Computed values

Task: estimate the r²SCAN+rVV10 result for Sn6AuNi (R-3).
Answer: E_f -0.01 eV per atom

Task: estimate the OFR2 result for ScCaSb (I4/mmm) (remark: doubtful: it includes the strain energy of another functional's geometry).
Answer: E_f -0.90 eV per atom

Q: What does MS-B86bl give for InMg2N (P63/mmc) (remark: doubtful: it includes the strain energy of another functional's geometry)?
A: The E_f is -0.41 eV per atom.

Q: What does optB88-vdW give for AgCu3Br2Cl6 (Cm) (remark: doubtful: it includes the strain energy of another functional's geometry)?
A: The E_f is -0.65 eV per atom.

Q: What does r2SCAN meta-GGA give for CoAuS2 (P63/mmc)?
A: The E_f is -0.47 eV per atom.

Q: What does HSE06 hybrid DFT give for Ti4SrBa5O14 (Amm2)?
A: The E_f is -3.21 eV per atom.

Task: estimate the r2SCAN meta-GGA result for InZnMg3Ca2 (P-1).
Answer: E_f -0.24 eV per atom

Task: estimate the r²SCAN+SOC result for ordered Ba0.5Ca0.5F (R-3m).
Answer: E_f -3.12 eV per atom

Task: estimate the HSE06 hybrid DFT result for In5HfLu2 (Cmmm).
Answer: E_f -0.33 eV per atom

Q: What does r²SCAN+rVV10 give for Cu2LaMg6 (P4/mmm) (remark: doubtful: it includes the strain energy of another functional's geometry)?
A: The E_f is -0.06 eV per atom.

Q: What does MS0 give for AuSn (Pm-3m) (remark: doubtful: it includes the strain energy of another functional's geometry)?
A: The E_f is -0.02 eV per atom.
In experiments on AuSn (P63/mmc), the formation enthalpy is -30.5 kJ/mol (at 273 K, by metal solution calorimetry).

Task: estimate the DFT (PBEsol) result for NaO2 (Pa-3).
Answer: E_f -0.71 eV per atom
When NaO2 (Fm-3m) is measured, the formation enthalpy is -62.2 kcal/mol, or -0.899 eV/atom (298 K).

Task: estimate the rVV10 result for a sheet of Hf3Ti2Se8Te2 (Cm) (1 layer).
Answer: E_f -0.98 eV per atom

Task: estimate the PET-OMat-S (machine-learned potential) result for AlCu2Ta (P4/mmm).
Answer: E_f -0.12 eV per atom

Task: estimate the PET-MAD-S 1.6 (machine-learned potential) result for NbTiSi4 (F222).
Answer: E_f -0.54 eV per atom

Task: estimate the DFT (PBEsol) result for AgLaBaS3 (P21/m).
Answer: E_f -1.71 eV per atom